According to r2SCAN, tetragonal Ba2TaSnO6 [P4/mmm] has a volume per atom of 14.5 Å^3/atom.
According to LDA, chalcopyrite magnesium silicon arsenide has a volume per atom of 22.7 Å^3/atom.
In experiments on AuOCl (R-3), the volume is 18.98 Å³/atom (diffraction). According to HSE06+D3(BJ), triclinic gold oxychloride (AuOCl) [P-1] has a volume per atom of 18.2 Å^3/atom.
At the PET-OMat-S (machine-learned potential) level, tetragonal LaCoSi [P4/nmm] shows a volume per atom of 19.9 Å^3/atom.
At the rVV10 level, trigonal PtSnTe3S [P3m1] ([11-20] axis strained uniaxially by -0.5%) shows a volume per atom of 27.0 Å^3/atom.
According to r2SCAN+D3(BJ), monoclinic Zr2SSe2Te [Pm] ([001] axis strained uniaxially by +1.6%) has a volume per atom of 27.0 Å^3/atom.
Experimentally, TeO2 (P41212) has a volume of 14.66 Å³/atom (diffraction). At the SOGGA level, orthorhombic tellurium dioxide (TeO2) [Fdd2] shows a volume per atom of 15.2 Å^3/atom.
At the BEEF-vdW level, trigonal ZnH2CdO2Cl2 [P3m1] shows a volume per atom of 15.3 Å^3/atom.
At the r2SCAN level, SrRh2As2 [P3221] shows a volume per atom of 20.5 Å^3/atom.
According to PBEsol, tetragonal Al3As2Sb [I-4m2] (external pressure of 6 GPa) has a volume per atom of 23.1 Å^3/atom.
At the MS-PBEl level, Nb2Pt [P4/nmm] shows a volume per atom of 17.0 Å^3/atom.
At the PBEsol level, triclinic BaGa2SiSe6 [P1] shows a volume per atom of 25.8 Å^3/atom.
At the r2SCAN level, tetragonal In4N2PAs [P-42m] shows a volume per atom of 20.8 Å^3/atom.
According to BLYP, In4C3 [R-3m] has a volume per atom of 18.6 Å^3/atom.
In experiments on ScTe (P63/mmc) at ambient pressure, the volume is 24.71 Å³/atom (293 K, diffraction). According to HSE06, hexagonal scandium monotelluride (ScTe) [P6_3/mmc] (external pressure of 4.5 GPa) has a volume per atom of 23.6 Å^3/atom.
According to r2SCAN, CdB2TiO6 [R-3] has a volume per atom of 10.1 Å^3/atom.